Simulation summary

scrutinyite-type SnO2
functional: r2SCAN+rVV10
atomic volume: 11.8 Å³/atom
experiment: SnO2 (P42/mnm): volume 11.92 Å³/atom (diffraction)